r²SCAN predicts that As3 F3 Ga4 (space group Cm) has a density of 5.009 g/cm³, a nearest-neighbor distance averaged over all atoms of 2.121 Å, an a-axis lattice constant of 13.35 Å, a b of 4.039 Å, a c-axis lattice parameter of 6.896 Å and a β angle of the conventional unit cell of 91.48 °.
HSE06 gives Cd3Se2Te (space group P3m1) a density of 5.552 g/cm³, a nearest-neighbor distance averaged over all atoms of 2.688 Å, an a-axis lattice constant of 4.444 Å, a c-axis lattice parameter of 10.89 Å and an average of the 4 shortest interatomic distances from the Cd site of 2.724 Å.
PBEsol gives FeCo2S4 (space group C2/m) a density of 5.521 g/cm³, a nearest-neighbor distance averaged over all atoms of 2.202 Å, an a-axis lattice constant of 11.02 Å, a b of 3.293 Å, a c-axis lattice parameter of 5.701 Å and a β angle of the conventional unit cell of 118.6 °.
HSE06 gives Bi2 Cd1 K1 Mg1 Na1 (space group Pmm2) a density of 5.351 g/cm³, a nearest-neighbor distance averaged over all atoms of 3.174 Å, an a-axis lattice constant of 4.792 Å, a b of 4.790 Å, a c-axis lattice parameter of 8.338 Å and an average of the 9 shortest interatomic distances from the K site of 3.674 Å.
PBEsol predicts that Ge2 Li1 (space group R-3m) has a density of 4.444 g/cm³, a nearest-neighbor distance averaged over all atoms of 2.572 Å, an a-axis lattice constant of 3.885 Å and an average of the 8 shortest interatomic distances from the Li site of 2.759 Å.
r²SCAN+D3(BJ) predicts that Re3 S4 Se4 Ti1 (space group P3m1) has a density of 7.464 g/cm³, a nearest-neighbor distance averaged over all atoms of 2.433 Å, an a-axis lattice constant of 3.325 Å, a c-axis lattice parameter of 24.42 Å and an average of the 6 shortest interatomic distances from the Re site of 2.450 Å.
r²SCAN+rVV10 gives Ga2B2N3As (space group R3m) a density of 5.391 g/cm³, a nearest-neighbor distance averaged over all atoms of 1.754 Å, an a-axis lattice constant of 2.774 Å, a c-axis lattice parameter of 38.56 Å and an average distance from the As site to the atoms in its nearest-neighbour shell of 2.442 Å.
PBEsol gives violarite (FeNi2S4) (space group Fd-3m) a density of 5.047 g/cm³, a nearest-neighbor distance averaged over all atoms of 2.141 Å, an a-axis lattice constant of 9.258 Å and an average of the 6 shortest interatomic distances from the Ni site of 2.266 Å. Measurements on it find a density of 4.725 g/cm³ (violarite, spinel type, 298 K, X-ray diffraction) and a = 9.465 Å (powder, X-ray diffractometer).